{"formula": "Ni1 O1", "sg": "R-3m, #166", "case": "uniaxial strain ε = +0.75% along [1-100]", "xc": "PBEsol+SOC", "remark": "doubtful", "hole mass (harmonic mean over directions) [m_e]": 0.889, "experiment": "unstrained Ni1 O1 (rocksalt, Fm-3m): hole mass 6 m_e"}
{"formula": "C3 Ge2 In1 N1 Si1", "sg": "Pm, #6", "xc": "DFT (PBEsol)", "bulk modulus [GPa]": 179}
{"formula": "Sr3Cu2Zn2As4", "sg": "P-3m1", "case": "+2.4% biaxial strain in the (0001) plane", "xc": "r2SCAN meta-GGA", "lattice constant a [Å]": 4.341, "lattice constant c [Å]": 15.61, "density [g/cm³]": 5.348, "mean distance to the nearest neighbour [Å]": 2.720, "shortest distance from Zn to its first shell of neighbours [Å]": 2.570, "longest distance from Zn to its first shell of neighbours [Å]": 2.601}
{"formula": "Ba3 Ca1 O9 Sn2", "sg": "P-3m1, #164", "case": "under biaxial strain of -2% in the (10-10) plane", "xc": "MACE-MPA-0 (machine-learned potential)", "volume [Å³ per atom]": 15}
{"formula": "As2 Bi3 La6 Sb1", "sg": "C2/m, #12", "xc": "DFT (PBEsol)", "energy of formation [eV per atom]": -1.2}
{"formula": "Cu2 Hf1 Mn1 S4", "sg": "I-42m, #121", "case": "(010) in-plane biaxial strain of +2%, no out-of-plane cell relaxation", "xc": "DFT (PBEsol)", "mean electron mass [electron masses]": 1.01}
{"formula": "S2 Se2 Sn1 Zr1", "case": "sheet, isotropic in-plane strain of -0.5%", "xc": "r²SCAN+rVV10", "remark": "doubtful: the gap is so narrow that the bands may be crossed or inverted", "theoretical band gap [eV]": 0.1}
{"formula": "Ca1 Pt3 Sc2", "sg": "P4/mmm, #123", "case": "uniaxial strain ε = -1.5% along [001]", "xc": "r2SCAN meta-GGA", "mean transverse strain [%]": 0.483}
{"formula": "Lu1 S4 Sc5 Se4", "sg": "P-1, #2", "xc": "DFT (PBEsol)", "energy of formation [eV per atom]": -1.9}
{"formula": "C12H14N4O6Hg", "sg": "P-1, #2", "xc": "r²SCAN+D3(BJ)", "volume [Å³ per atom]": 10}
{"formula": "C1 F2 Sc2", "sg": "R-3m, #166", "xc": "SevenNet-0+D3(BJ) (machine-learned potential)", "volume [Å³ per atom]": 13}
{"formula": "ilmenite-type ZnSiO3", "sg": "R-3, #148", "case": "under biaxial strain of +1% in the (10-10) plane", "xc": "PBEsol+D3", "remark": "doubtful", "hole mass (harmonic mean over directions) [m_e]": 1.817}
{"formula": "Cs1 S2 Sc1", "sg": "P63/mmc, #194", "case": "under 1.5 GPa", "xc": "DFT (PBEsol)", "volume [Å³ per atom]": 24}
{"formula": "Ge2 Ni1 Pt1", "sg": "P21/m, #11", "case": "same cell size and shape as CoNiGe2", "xc": "HISS+SOC", "theoretical band gap [eV]": 0.0}
{"formula": "Al1 Fe3", "sg": "I4/mmm, #139", "case": "under biaxial strain of -2% in the (001) plane", "xc": "SevenNet-l3i5 (machine-learned potential)", "volume [Å³ per atom]": 12}
{"formula": "CdMg4S2Se3", "sg": "Imm2", "xc": "DFT (PBEsol)", "mean electron mass [electron masses]": 0.20}
{"formula": "Cu1 Ge1 Li1 Se3", "sg": "P1, #1", "xc": "DFT (PBEsol)", "theoretical band gap [eV]": 0.2}
{"formula": "C51H33Cl3O4S4", "sg": "P1, #1", "case": "under 2 GPa", "xc": "HSE06+D3", "lattice constant a [Å]": 8.575, "lattice constant b [Å]": 9.064, "lattice constant c [Å]": 12.91, "density [g/cm³]": 1.688, "mean distance to the nearest neighbour [Å]": 1.198, "shortest distance from C to its first shell of neighbours [Å]": 1.078, "experiment": "C51H33Cl3O4S4 (P1): a = 8.976, b = 9.301, c = 13.594 Å (single crystal, 150 K, single-crystal X-ray diffraction, on the paper's own axes)"}
{"formula": "As3 Fe2 P5 Si8", "sg": "P1, #1", "case": "P1 configuration, 53% heteroatomic pairs", "xc": "r2SCAN meta-GGA", "energy of formation [eV per atom]": -0.2}
{"formula": "As1 Ga3 N5 Sb3", "sg": "P3m1, #156", "case": "(0001) in-plane biaxial strain of +1%, no out-of-plane cell relaxation", "xc": "HSE06+D3(BJ)", "density of states within about 0.4 eV of the Fermi level [states/eV per atom]": 0.153}
{"formula": "Ni3 Pt1 S6", "sg": "R3, #146", "xc": "r2SCAN meta-GGA", "density [g/cm³]": 6.040, "mean distance to the nearest neighbour [Å]": 2.298, "lattice constant a [Å]": 5.869, "lattice constant c [Å]": 15.58, "mean distance from the S site to its 4 nearest neighbours [Å]": 2.330}
{"formula": "Al5 Rh2 Ta1", "sg": "I4/mmm, #139", "case": "under 6 GPa", "xc": "PBEsol+DMFT", "largest lasting moment of a d shell in the paramagnet [μB]": 0.033, "largest instantaneous moment of a d shell [μB]": 1.092, "mass enhancement of the quasiparticles": 1.041}
{"formula": "As1 Sb3 Y4", "sg": "Cmmm, #65", "xc": "HSE06 hybrid DFT", "remark": "doubtful: it includes the strain energy of another functional's geometry", "energy of formation [eV per atom]": -1.5}
{"formula": "C18H18Cl2N2O2", "sg": "P-1, #2", "xc": "rVV10", "volume [Å³ per atom]": 10, "experiment": "volume 10.47 Å³/atom (295 K, diffraction)"}
{"formula": "Pt3 Se4 Te2", "sg": "Cm, #8", "case": "under 6 GPa", "xc": "HSE06+D3(BJ)", "density of states within about 0.2 eV of the Fermi level [states/eV per atom]": 0.196}
{"formula": "InB3N4", "sg": "Cm", "xc": "HLE17", "remark": "doubtful", "hole mass (harmonic mean over directions) [m_e]": 0.648}
{"formula": "Ag2 Ba1 O3 Se1 Si1", "sg": "Cmm2, #35", "case": "under biaxial strain of -2% in the (100) plane", "xc": "PET-MAD-S 1.6 (machine-learned potential)", "energy relative to the unstrained cell [meV/atom]": 4.220, "mean in-plane stress, positive in tension [GPa]": -1.941}
{"formula": "ScPt6Zn", "sg": "P4/mmm", "xc": "SCAN+rVV10", "density of states within about 0.2 eV of the Fermi level [states/eV per atom]": 0.569}
{"formula": "TiFe2Ga", "sg": "Fm-3m", "case": "+1.5% biaxial strain in the (001) plane", "xc": "MS1", "theoretical band gap [eV]": 0.0}
{"formula": "Bi1 Te1", "sg": "Fm-3m, #225", "case": "under biaxial strain of -0.75% in the (001) plane", "xc": "r2SCAN meta-GGA", "theoretical band gap [eV]": 0.0}
{"formula": "Cs2 O3 W1", "sg": "P-62c, #190", "xc": "r2SCAN meta-GGA", "remark": "without LO-TO splitting", "top optical phonon [cm⁻¹]": 928}
{"formula": "Br6 Cd1 Si1", "sg": "R-3, #148", "xc": "r2SCAN meta-GGA", "bulk modulus [GPa]": 28}